Computed values

[HSE03] Ag3CuSe2 in R32, -1.5% biaxial strain in the (11-20) plane: volume = 21.3 Å3/atom
[DFT-r2SCAN] trigonal Ga5AlSb3As3 in #156: volume = 25.9 Å3/atom
[DFT-HSE06] ilmenite-type zinc metasilicate, +2% biaxial strain in the (10-10) plane: volume = 9.2 Å3/atom [lab value: unstrained ZnSiO3 (C2/c): volume = 11.05 Å³/atom (diffraction)]
[r2SCAN+D3(BJ)-ATM] monoclinic BaSr3Pt4Te4 in #12: volume = 26.8 Å3/atom
[DFT-r2SCAN] cubic MgPtNiIn in #216: volume = 15.6 Å3/atom
[SevenNet-l3i5 (machine-learned potential)] tetragonal TaMoRh2 in #123: volume = 15.5 Å3/atom
[DFT-r2SCAN] rhombohedral SrZrF6 (strontium hexafluorozirconate) in #148: volume = 21.7 Å3/atom
[DFT-r2SCAN] tetragonal CrCu2 in #139 (remark: not the ground state; doubtful): volume = 11.4 Å3/atom
[DFT (LDA)] trigonal Sn5S7 in #164: volume = 22.0 Å3/atom
[DFT-r2SCAN] cubic Ba2RuFeSe6 in #225 (remark: doubtful): volume = 25.4 Å3/atom
[PET-OMAD-S+D3(BJ) (machine-learned potential)] S in P21/c, -1% biaxial strain in the (010) plane (remark: doubtful: it relaxed to a cell whose proportions differ from the given one's by over 8%): volume = 20.6 Å3/atom [lab value: unstrained S (P21/c): volume = 24.30 Å³/atom (diffraction)]
[DFT-PBEsol] tetragonal FePd4Ni4 in #139, -3% biaxial strain in the (110) plane: volume = 12.2 Å3/atom